DFT results

[LDA] 1T-HfSe2 (space group P-3m1) (remark: without LO-TO splitting): ω_max(Γ) = 220 cm-1
[PBE+D3(BJ)] CdBr2 (cadmium bromide) (space group R-3m, rhombohedral), fixed CdCl2 cell (remark: without LO-TO splitting): ω_max(Γ) = 175 cm-1
[SevenNet-0 (machine-learned potential)] fluorite-type PtIn2, at p = 1 GPa: softest optical mode frequency at q = 0 (negative if unstable) = 110.3 cm-1
[MACE-MPA-0 (machine-learned potential)] intermetallic Co7PtPd6 (space group P4/mmm, tetragonal), at p = 4 GPa: V/N = 13.2 Å³ per atom
[PBE] SnWO5 (tin tungsten oxide) (space group Pm, monoclinic), at p = 20 GPa: volume change = -14.35 %
[rev-vdW-DF2] TaMoSe4 (space group P-6m2), on the lattice of TaMoS4: avg. NN distance rNN = 2.534 angstrom, average Se-site bond length (3 nearest neighbors) = 2.534 angstrom
[r2SCAN] orthorhombic ZnSiN2, (010) in-plane biaxial strain of +1.6%: first-shell Si bond distance (max.) = 1.762 angstrom, out-of-plane strain ε⊥ for the (010) orientation = -1.047 %
[LDA] GaAlP2 (space group P3m1) (remark: without LO-TO splitting): ω_max(Γ) = 445 cm-1
[PBEsol] InN (indium nitride) (space group P6_3/mmc, hexagonal): V/N = 12.9 Å³ per atom; vs experiment: InN (P63mc): volume = 15.39 Å³/atom (diffraction)
[r2SCAN] Al2B3N3P2 (space group Cm, monoclinic), at p = 20 GPa: calculated band gap Eg = 0.72 eV
[LDA] Ge3C (space group P-4m2) (remark: without LO-TO splitting): ω_max(Γ) = 570 cm-1
[PBE] intermetallic WMo (space group Cmme, orthorhombic), (001) in-plane biaxial strain of +0.75%: V/N = 16.2 Å³ per atom
[r2SCAN] HfWO5 (space group I4mm) (remark: doubtful: it includes the strain energy of another functional's geometry): formation energy from the elements = -2.77 eV per atom
[LDA] MgSiAs2 (space group Pna2_1, orthorhombic): calculated band gap Eg = 1.52 eV; vs experiment: MgSiAs2 (I-42d): optical gap = 1.83 eV (at an unstated temperature)
[HSE06@PBE] Ga2AlP3 (space group I-4m2), +1% uniaxial strain along [100], other dimensions held: calculated direct gap Eg,dir = 2.465 eV
[PBE+D3(BJ)] fluorite CeO2: calculated band gap Eg = 1.91 eV; vs experiment: band gap = 3.2 eV (cubic)
[AM05] polar orthorhombic HfO2 (space group Pca2_1, orthorhombic): V/N = 11.0 Å³ per atom; vs experiment: HfO2 (P21/c): volume = 11.53 Å³/atom (diffraction)
[PBE] GeSi3O8 (space group P-4m2), at 6 GPa: me* = 0.59 m0
[PET-OMAD-S (machine-learned potential)] HfTi3Si4 (hafnium titanium silicide) (space group Pm, monoclinic), (001) in-plane biaxial strain of -0.75%: V/N = 15.0 Å³ per atom
[PBE] Mg2GeZn2O5 (space group R3m, rhombohedral): me* = 0.27 m0
[TPSS] thortveitite-type In2Ge2O7 (space group C2/m), -1% uniaxial strain along [010]: calculated band gap Eg = 2.26 eV; vs experiment: unstrained In2Ge2O7 (C2/m): band gap = 4.43 eV
[PBE] HfTaC2 (hafnium tantalum carbide) (space group R-3m, rhombohedral), (0001) in-plane biaxial strain of -1%: a-axis lattice constant = 3.191 angstrom, lattice constant c = 31.77 angstrom, density = 13.64 g/cm³, avg. NN distance rNN = 2.257 angstrom, shortest center-to-vertex distance in the Hf coordination polyhedron = 2.284 angstrom, first-shell Hf bond distance (max.) = 2.307 angstrom; vs experiment: unstrained Ta0.5Hf0.5C (alloy, rock salt, Fm-3m): density = 13.6 g/cm³ (X-ray diffraction)
[PET-OMat-S (machine-learned potential)] Y3Sc2InN6 (yttrium scandium indium nitride) (space group P2/m, monoclinic) (remark: without LO-TO splitting): ω_max(Γ) = 604 cm-1
[r2SCAN] TiWO5 (titanium tungsten oxide) (space group Pmc2_1, orthorhombic) (remark: doubtful): directionally averaged hole effective mass (harmonic mean) = 3.969 m0